First-principles data

crystal & space group & functional & volume [Å3/atom] & measured \\
\hline
Pb3ZrTiSnO9 & Pm & LDA & 13.1 & - \\
Bi2Sb2SeS3Te2 & Pm & PET-MAD-S 1.6+D3(BJ) (machine-learned potential) & 28.3 & - \\
HfZrCoNi$_{3}$Si$_{4}$ & P2 & r2SCAN & 13.4 & - \\
ZrSnSe$_{4}$ & P2/m & PBE+D3(BJ) & 25.2 & - \\
InCl & Cmcm & r2SCAN & 29.4 & InCl (P213): volume = 29.56 Å³/atom (diffraction) \\
o-HfO$_{2}$ & Pca2$_{1}$ & r2SCAN & 11.0 & HfO2 (P21/c): volume = 11.53 Å³/atom (diffraction) \\
Cd$_{4}$Se$_{2}$STe & Pmm2 & PET-OMat-S (machine-learned potential) & 30.4 & - \\
ZrSiO$_{4}$ & P2 & PBE & 18.7 & ZrSiO4 (I41/amd): volume = 10.90 Å³/atom (diffraction) \\